Computed values

GFN1-xTB (tight binding) gives B₄NP₂As in Pmm2, no. 25 a shear modulus (Hill average) of 132.8 GPa, a Young's modulus (Hill average) of 321.2 GPa, a Poisson's ratio (Hill average) of 0.209, a Vickers hardness (empirical estimate) of 20.06 GPa, a longitudinal speed of sound in a polycrystal of 9.795 km/s and a transverse speed of sound in a polycrystal of 5.941 km/s. DFT-r2SCAN predicts that ZnCrO₂ in Cmmm, no. 65 has a calculated band gap of 0.75 eV. DFT-PBEsol predicts that Pt2NiAgCo8 in P2/m (-2% uniaxial strain along [010]) has a volume of 11.8 Å³ per atom. HSE03 predicts that rock-salt InP in Fm3̄m, no. 225 (uniaxial ε_[110] = +2.4%, ε⊥ = 0) has a calculated band gap of 0.00 eV. In the lab, unstrained InP (phase not stated) shows a band gap of 1.34 eV (direct, optical). PET-OMat-S (machine-learned potential) gives Zr4NiPdP2 in Pm a formation energy of -0.99 eV per atom. DFT-HSE06 gives BaAu₂ in P6/mmm, no. 191 an elastic constant C33 of 47.62 GPa, an elastic constant C44 of 19.99 GPa, a Poisson's ratio (Hill average) of 0.327, a longitudinal speed of sound in a polycrystal of 2.602 km/s, a transverse speed of sound in a polycrystal of 1.319 km/s and an elastic Debye temperature of 143.6 K. PET-OMat-S (machine-learned potential) gives LiTiCoSn in F4̄3m, no. 216 a lowest optical phonon at the zone centre (negative if imaginary) of 197.1 cm⁻¹. DFT-HSE06 predicts that AuCuBi₂O₂Se₂ in P4̄m2, no. 115 has a calculated band gap of 0.90 eV. WC predicts that TaW₃ in Immm, no. 71 (+3% biaxial strain parallel to (100)) has a calculated band gap of 0.00 eV. DFT-PBEsol predicts that ZrNbC₂ in P6̄m2, no. 187 (at 5 GPa) has a volume of 11.6 Å³ per atom. CHGNet 0.3.0 (machine-learned potential) gives Fe in Fm-3m a volume of 10.7 Å³ per atom. Experiment gives Fe (Fm-3m) a volume of 11.58 Å³/atom (diffraction). HSEsol predicts that YInRu₂O₇ in Imma, no. 74 (remark: not the ground state) has a magnetic moment of 0.36 μB per atom.